crystal	space group	case	theory	volume [Å^3/atom]	measured
GaIn2N3	P3m1	-	CHGNet 0.3.0+D3(BJ) (machine-learned potential)	14.2	-
BeGeS3	R3m, #160	-	PBE+D3(BJ)	18.6	-
RbCu4Te3	P4/mmm	-	DFT-r2SCAN	24.0	-
Li2CdSiSe4	I-4, #82	-	PBEsol+D3(BJ)	22.9	-
KYS2 (potassium yttrium sulfide)	R-3m, #166	-	DFT-PBEsol	25.0	volume = 25.54 Å³/atom (293 K, diffraction)
ordered Al0.5Ga0.5N	P3m1, #156	-0.5% uniaxial strain along [1-100]	optB86b-vdW	11.0	-
SiO2	Pccn	+1.6% biaxial strain in the (100) plane	Tersoff (force field)	14.9	unstrained SiO2 (P3121): volume = 12.56 Å³/atom (diffraction)
Zr2TaNbN4 (zirconium tantalum niobium nitride)	P-6m2, #187	+1.5% biaxial strain in the (11-20) plane	DFT-PBEsol	11.3	-
hafnium mononitride	P63/mmc, #194	-	DFT (LDA)	11.1	HfN (Fm-3m): volume = 11.53 Å³/atom (diffraction)
Mg2GeSiO6	Cc, #9	+1.2% uniaxial strain along [010]	SevenNet-l3i5 (machine-learned potential)	11.8	-
InAsN2	P-4m2, #115	-	PET-OMAD-S (machine-learned potential)	14.5	-
TaNb2VO10 (tantalum niobium vanadium oxide)	Pm, #6	-1.5% uniaxial strain along [100]	r²SCAN+D3(BJ)	11.8	-
NaMoO2 (sodium molybdenum oxide)	R-3m, #166	-	DFT-r2SCAN	10.3	-
Ta2TiC3	C2/m	-	DFT-PBE	10.9	-
K2Sn2AsSb	P3m1	+1% uniaxial strain along [1-100]	DFT-PBE	35.5	-
Hf4CN2	Cmme, #67	at 5 GPa	DFT-PBEsol	13.0	-